Simulation summary

crystal & symmetry & case & method & remark & result & observed \\
\hline
(010)-oriented monoclinic Zn$_{2}$SO surface & Cm, monoclinic & 10.4 Å thick film & DFT-PBEsol & - & surface energy 0.5 J/m² & - \\
trigonal CdMgTe$_{2}$ & P3m1, trigonal & - & DFT-PBEsol & - & highest zone-centre vibration of the computed cell 246.9 cm⁻¹ & - \\
(10$\bar{1}$1)-oriented rhombohedral CoRh surface & R$\bar{3}$m, rhombohedral & 9.0 Å thick film & DFT-r2SCAN & - & density of states within about 0.2 eV of the Fermi level 1.179 states/eV per atom; spin polarisation near the Fermi level -30.74 %; largest spin moment on one atom 2.164 μB & - \\
orthorhombic AlBN$_{2}$ & Pmc2$_{1}$, orthorhombic & neutral N monovacancy (next to 2 Al and 2 B), 64 atoms/cell & DFT-r2SCAN & - & mean outward shift of the defect site's first shell of neighbours 0.012 Å; largest shift of a host atom 0.271 Å & - \\
PbSnS2 & R-3m & neutral Sn vacancy, 28-atom cell, from the pure elements & PET-MAD-S 1.6 (machine-learned potential) & - & defect formation energy 0.5 eV & - \\
rhombohedral AlIn$_{3}$O$_{6}$ & R3, rhombohedral & neutral In monovacancy (site 2 of 3), 40 atoms/cell & optB88-vdW & - & net spin moment of the cell 3 μB; largest spin moment on one atom 0.503 μB & - \\
orthorhombic magnesium silicon nitride & - & Ga replacing Si, on 1 of 8 sublattice sites & DFT-PBEsol & - & substitution energy 4.2 eV & - \\
cubic TiZrBa$_{2}$O$_{6}$ & Fm$\bar{3}$m, cubic & - & DFT-PBEsol & doubtful: the cell and its end members may not have kept one structure & energy of mixing from BaZrO3 and BaTiO3 in the Pm-3m structure -3.331 meV/atom & - \\
tetragonal SnZn$_{4}$SiO$_{8}$ & I$\bar{4}$, tetragonal & neutral Zn monovacancy, 28 atoms/cell & DFT-PBEsol & - & net spin moment of the cell 2 μB; largest spin moment on one atom 0.257 μB & - \\
(010)-oriented orthorhombic TlYBr$_{4}$ surface & Cmmm, orthorhombic & 15.7 Å thick film & DFT-PBEsol & - & electron affinity 3.6 eV & - \\
(001)-oriented monoclinic Al$_{4}$Ni$_{3}$ surface & C2/m, monoclinic & 13.7 Å thick film & DFT (LDA) & - & work function 4.6 eV & - \\
orthorhombic ZrSrTe$_{6}$ & Amm2, orthorhombic & two-dimensional crystal, 1-layer slab & PBE+D3(BJ) & doubtful & cleavage energy 0.5 J/m² & - \\
monoclinic Bi$_{4}$SeS$_{3}$I$_{4}$ & Pm, monoclinic & - & PET-MAD-S 1.6 (machine-learned potential) & - & energy of formation -0.6 eV per atom & - \\
orthorhombic SnSrS$_{3}$ & Pnma, orthorhombic & In replacing Sn, 25% In doping & DFT-PBEsol & - & lattice constant a 8.023 Å; lattice constant b 3.885 Å; lattice constant c 14.22 Å; mean distance from the doped site to its 6 nearest neighbours 2.625 Å; change in volume per atom -0.099 % & - \\
monoclinic SnSiO$_{4}$ & P2$_{1}$, monoclinic & - & DFT-PBEsol & - & lattice constant a 7.505 Å; lattice constant b 7.481 Å; lattice constant c 7.509 Å; β of the conventional cell 90.07 ° & - \\
monoclinic Zn$_{2}$Ga$_{2}$InAlO$_{8}$ & Pm, monoclinic & - & PBE+D3(BJ) & doubtful: it includes the strain energy of another functional's geometry & energy of mixing from InGaZnO4 and AlGaZnO4 in the R3m structure -7.269 meV/atom & - \\
ScCu2InO4 & C2/m & (010) surface, 4.9 Å film & DFT (LDA) & - & calculated smallest direct gap 0.761 eV & - \\
cubic aluminium nitride (AlN) & Fm$\bar{3}$m, cubic & (001) surface plane, 4.0 Å thick film & PBEsol+D3 & - & electron affinity 1.9 eV & AlN (P63mc): electron affinity 1.9 eV \\
(101)-oriented beta-cuprous mercuric iodide surface & I$\bar{4}$2m, tetragonal & 5.6 Å thick film & DFT-PBEsol & - & ionization potential 5.4 eV & - \\
(010)-oriented orthorhombic zinc monoarsenide surface & - & 7.3 Å thick film & DFT-PBE & - & electron affinity 3.8 eV & - \\
spinel CdCr2Se4 & Fd-3m & - & DFT-r2SCAN & - & calculated widest gap near the Fermi level 0.784 eV; calculated gap between filled and empty levels 0.784 eV & band gap 1.16 eV (20 K) \\
1T-hafnium disulphide & P$\bar{3}$m1, trigonal & two-dimensional crystal, 3-layer & LAK & - & calculated band gap 1.7 eV & bulk HfS2 (P-3m1): band gap 1.9 eV \\
rutile SnO2 & P42/mnm & (001) surface, 8.0 Å film & HSE06@PBE & - & calculated band gap 2.2 eV & bulk SnO2 (rutile, P42/mnm): band gap 3.54 eV (298 K, direct) \\
cubic TiAl$_{2}$ & Fm$\bar{3}$m, cubic & - & DFT-PBE & - & density of states within about 0.2 eV of the Fermi level 0.661 states/eV per atom; mean Fermi velocity 4.078 10⁵ m/s & - \\
monoclinic SiGeN$_{2}$O & Cc, monoclinic & - & DFT-PBE & - & mean distance from Ge to its 4 nearest neighbours 1.829 Å; mean distance from Si to its 4 nearest neighbours 1.716 Å & - \\
trigonal In$_{4}$Ga$_{4}$As$_{3}$PSb$_{4}$ & P3m1, trigonal & - & DFT-PBE & - & energy of mixing from GaInAsSb and GaInPSb in the P3m1 structure 0.231 meV/atom & - \\
orthorhombic zirconium titanate (ZrTiO$_{4}$) & Pmn2$_{1}$, orthorhombic & (100) surface plane, 5.8 Å thick film & DFT-PBEsol & - & mean distance to the nearest neighbour 1.840 Å; distance between the film's outermost nuclei 5.122 Å; shortest distance between two atoms 1.805 Å & - \\
Ge5Sn & I-4m2 & - & DFT-PBEsol & doubtful & density of states within about 0.2 eV of the Fermi level 0.045 states/eV per atom & - \\
rutile WO2 & P42/mnm & (001) surface, 6.7 Å film & DFT-PBEsol & - & surface energy 1.9 J/m² & - \\
(100)-oriented B27 titanium monosilicide surface & - & 6.5 Å thick film & DFT-PBEsol & doubtful & density of states within about 0.2 eV of the Fermi level 0.569 states/eV per atom & - \\
CsLiTeO4 & I-4 & (100) surface, 9.1 Å film & HSE06@PBE & - & calculated band gap 4.5 eV & - \\
TlGaSSe & - & sheet & rVV10 & doubtful & ionization potential 5.4 eV & - \\